First-principles data

Within PBEsol+D3, RbAlS₂ (C2/c, #15) is found to have a volume of 27 Å³/atom.
Within MACE-MPA-0 (machine-learned potential), Zn5Se2Te3 (Imm2) is found to have a volume of 27 Å³/atom.
CaPo (Fm-3m) was studied in PET-MAD-S 1.6 (machine-learned potential), where its volume equals 35 Å³/atom.
Within r2SCAN meta-GGA, BeCu₂Cl₄ (I-42m, #121) is found to have a volume of 20 Å³/atom.
Within r2SCAN+rVV10, Sn2Ge2STe3 (Pm) is found to have a volume of 28 Å³/atom.
BeZn₃SeS₃ (R3m, #160) was studied in DFT (PBEsol), where its volume equals 19 Å³/atom.
RbAlF2Cl2 (P4/mmm) was studied in PET-MAD-S 1.6 (machine-learned potential), where its volume equals 19 Å³/atom.
Within PET-OMat-S (machine-learned potential), NaMoIn2F6 (P4/mmm) is found to have a volume of 17 Å³/atom.
Hf2WAlGa2 (C2/m) was studied in DFT (PBEsol), where its volume equals 17 Å³/atom.
Ba₂IrPdIn₄ (Amm2, #38) was studied in PET-MAD-S 1.6 (machine-learned potential), where its volume equals 27 Å³/atom.
Within DFT-LDA, rock-salt PuAs is found to have a volume of 23 Å³/atom.
In experiments on SrAgBi (P63/mmc), the volume is 29.10 Å³/atom (diffraction). SrAgBi (F-43m, #216) was studied in TM, where its volume equals 30 Å³/atom.
Cu₂PdCo₄Ni (P4/mmm, #123) was studied in DFT-LDA, where its volume equals 11 Å³/atom.
Within r2SCAN meta-GGA, Li₂PtO₃ (C2/m, #12) is found to have a volume of 9 Å³/atom.
Within r2SCAN+D4, Bi₄SeS₃Cl₄ (Pm, #6) is found to have a volume of 27 Å³/atom.
NaLiBeGeSe₄ (I-4, #82) was studied in HSE06 hybrid DFT, where its volume equals 23 Å³/atom.